Simulation summary

Na3AuO (Pm-3m); GGA-PBEsol; volume per atom: 18.8 A^3/atom
ZrSi₂O₆ (C222, #21), biaxially strained by -4.5% in the (100) plane; GGA-PBE; calculated minimum vertical band gap: 5.236 eV
KLaNBr (R3m), +1.6% biaxial strain in the (11-20) plane, other dimensions held; GGA-PBEsol; calculated minimum vertical band gap: 2.558 eV
NiAg (R-3m, #166), same cell size and shape as NiCu; GGA-PBEsol; density of states within about 0.2 eV of the Fermi energy: 0.752 states/eV per atom; Fermi velocity averaged over the Fermi surface: 3.921 10⁵ m/s; max. atomic spin moment m_s: 0.000 μB
WNbVSi₆ (P2, #3), -1.6% uniaxial strain parallel to [001]; GGA-PBE; largest Nb–ligand distance in the first coordination shell: 2.709 Å; average lateral strain: 0.283 %
WTiS3Se (P3m1), at 4.5 GPa; GGA-PBEsol; density of states within about 0.2 eV of the Fermi energy: 0.282 states/eV per atom
W₂MoS₆, isolated sheet, in-plane strain: -0.5%, biaxial; PET-OMat-S+D3(BJ) (machine-learned potential); energy relative to the unstrained structure: 0.748 meV atom⁻¹; average in-plane stress (tensile positive): -0.844 N/m
Al4P3As (R3m); r2SCAN meta-GGA; electron effective mass: 0.33 m0
GdGaO₃ (R3c, #161); r2SCAN meta-GGA; max. atomic spin moment m_s: 6.858 μB
stannite-type Cu₂ZnSnSe₄, biaxially strained by +1% in the (100) plane; PET-MAD-S 1.6 (machine-learned potential) (remark: without LO-TO splitting); highest phonon wavenumber at q = 0 (without LO–TO splitting): 214 cm⁻¹; vs experiment: unstrained Cu2ZnSnSe4 (I-4): highest zone-centre phonon = 236 cm⁻¹ (powder, Raman)
B2AlP2As (P3m1); PET-MAD-S 1.6 (machine-learned potential); lowest ω_opt(Γ) (< 0 if imaginary): 111.0 cm⁻¹
TiMo (Cmmm, #65), +1% uniaxial strain parallel to [010]; DFT-LDA; lowest ω_opt(Γ) (< 0 if imaginary): 182.9 cm⁻¹
Pt₃PdGeSi₃ (Pm, #6), biaxially strained by +0.5% in the (010) plane; r2SCAN meta-GGA; density of states within about 0.2 eV of the Fermi energy: 0.237 states/eV per atom; energy relative to the unstrained structure: 0.522 meV atom⁻¹; mean biaxial stress (tension positive): 1.127 GPa
LaHg₂ (P6/mmm, #191), biaxially strained by -3% in the (0001) plane; PET-OMat-S (machine-learned potential); energy relative to the unstrained structure: 13.34 meV atom⁻¹; mean biaxial stress (tension positive): -2.611 GPa
LiCu₃O₂ (Pn-3m, #224); MACE-MPA-0 (machine-learned potential); volume per atom: 11.0 A^3/atom
SnPbGe2 (P-4m2), +1.5% uniaxial strain along [100], other dimensions held; PBE+D3(BJ); density of states within about 0.2 eV of the Fermi energy: 0.139 states/eV per atom
SnGe₄Si₇ (Cm, #8); PET-MAD-S 1.6 (machine-learned potential); formation energy from the elements: 0.04 eV atom⁻¹
Fe₂Co₂Ni (R3m, #160); BLYP (remark: doubtful: it includes the strain energy of another functional's geometry); formation energy from the elements: 0.04 eV atom⁻¹
Mg₃CoAl₉Si₅ (P-62m, #189); GGA-PBE; length of lattice vector a: 6.626 Å; unit-cell parameter c: 7.842 Å
ReO3-type WO₃, -3% uniaxial strain parallel to [110]; vdW-DF-C09 (remark: doubtful); electron effective mass: 0.22 m0; vs experiment: unstrained WO3 (P21/c): electron mass = 0.9 m_e (298 K, approximate value)
InSbSe₂Te (R3m, #160); HSE03; calculated VBM–CBM gap: 0.52 eV
MnFePd₃Ni₃ (Amm2, #38); optB88-vdW; net spin moment: 1.18 μB per atom
CaSe₂ (I4/mmm, #139), +3% uniaxial strain parallel to [001]; HSE06@PBE; calculated minimum vertical band gap: 1.130 eV
NbCrP (Pnma); GGA-PBEsol; net spin moment: 0.47 μB per atom
defect chalcopyrite HgGa₂Se₄ (I-4, #82), +1.5% uniaxial strain parallel to [001]; GGA-PBEsol; volume per atom: 25.4 A^3/atom
2H-WSe₂, biaxially strained by -3% in the (0001) plane; GFN1-xTB (tight binding); volume per atom: 17.9 A^3/atom; vs experiment: unstrained WSe2 (P63/mmc): volume = 20.15 Å³/atom (diffraction)
Co₃Pt₂Pd (P4/mmm, #123), +1.6% uniaxial strain parallel to [110]; GGA-PBEsol; length of lattice vector a: 2.662 Å; unit-cell parameter c: 10.92 Å; D_calc: 14.45 g cm⁻³; mean NN distance: 2.601 Å; shortest Co–neighbor distance in the first coordination shell: 2.599 Å; largest Co–ligand distance in the first coordination shell: 2.662 Å
Sn₂PO₄Cl (Ama2, #40), biaxially strained by -0.8% in the (001) plane; GGA-PBEsol; largest O–ligand distance in the first coordination shell: 1.567 Å; ε_⊥ (normal to the (001) plane): 0.524 %
K₂PdC₂ (P-3m1, #164), +2.4% uniaxial strain parallel to [0001]; PET-MAD-S 1.6 (machine-learned potential) (remark: without LO-TO splitting); highest phonon wavenumber at q = 0 (without LO–TO splitting): 1773 cm⁻¹; vs experiment: unstrained K2PdC2 (P-3m1): highest zone-centre phonon = 1850 cm⁻¹ (powder, Raman)
InSbSeTe2 (Cm), on the lattice of BiSbSeTe2; r²SCAN+rVV10; calculated VBM–CBM gap: 0.21 eV
TiN (P6₃/mmc, #194), -1% uniaxial strain parallel to [11-20]; CHGNet 0.3.0 (machine-learned potential); volume per atom: 9.8 A^3/atom; vs experiment: unstrained TiN (Fm-3m): volume = 9.51 Å³/atom (diffraction)
TlGaBi2 (P-4m2); DFT-LDA; calculated VBM–CBM gap: 0.00 eV